Calculated properties

Sn3Se3S (No. 11), 2D sheet, 1 ML by DFT (LDA) → EA 4.83 eV
ScZrInGa intermetallic (No. 99) by TASK → density of states within about 0.2 eV of the Fermi energy 0.791 states/eV per atom
magnesium tantalum boride MgTa3B8 (No. 191) by DFT (r2SCAN) → lattice constant a 3.075 Å, cell parameter along the c axis 13.54 Å
BaSr3Zn2 intermetallic (No. 12), neutral Sr vacancy defect (site 3 of 3), 36 atoms per supercell, pure elements as reference by PET-MAD-S 1.6 (machine-learned potential) → E_f 1.11 eV
Mn7P4 (P-6m2) by DFT (PBEsol) → calculated VBM–CBM gap 0.00 eV
Mg3Y2Cu intermetallic (No. 166), neutral Cu vacancy defect, 24-site supercell by DFT (PBEsol) → density of states within about 0.4 eV of the Fermi energy 0.969 states/eV per atom
Rh2Pt9Au (P4/mmm) by DFT (PBEsol) → density of states within about 0.4 eV of the Fermi energy 1.500 states/eV per atom
GaAlPSb (P-4m2), S substituting for P (next to 4 Al), 1 in 8 by DFT (PBEsol) → substitution energy E_sub 0.03 eV
Pt2Ag, (11-20) film, about 12 Å thick ({110} on the underlying cubic axes), with Li for the outermost Ag by optPBE-vdW → density of states within about 0.2 eV of the Fermi energy 1.126 states/eV per atom
MoPt (Pmma) by MEAM (force field) → cell volume per atom 14.8 Å³ per atom
magnesium cadmium zinc telluride MgCdZnTe3 (No. 8), (010)-oriented surface, 4.5 Å thick film by mBEEF → ionization energy 5.98 eV
Cs3AgF4 (Immm), (100) surface, 8.1 Å film by DFT (PBEsol) → specific surface energy 0.23 J/m2
ErAuSn intermetallic (No. 186), (10-10)-oriented surface, 4.0 Å thick film by DFT (r2SCAN) → magnetic moment per atom 0.96 μB/atom
magnesium mercury selenide MgHg2Se3 (No. 44), (100)-oriented surface, 10.8 Å thick film by DFT (LDA) → ionization energy 5.64 eV
PtAgBi2 intermetallic (No. 164), (11-20)-oriented surface, 8.9 Å thick film by DFT (LDA) (remark: doubtful: it includes the strain energy of another functional's geometry) → specific surface energy 0.86 J/m2
SrZnO2 (strontium zinc oxide) (No. 33) by hybrid DFT (HSE06) → calculated lowest direct bandgap 3.705 eV [experiment: SrZnO2 (Pnma): band gap = 3.95 eV (nanostructure, optical absorption edge)]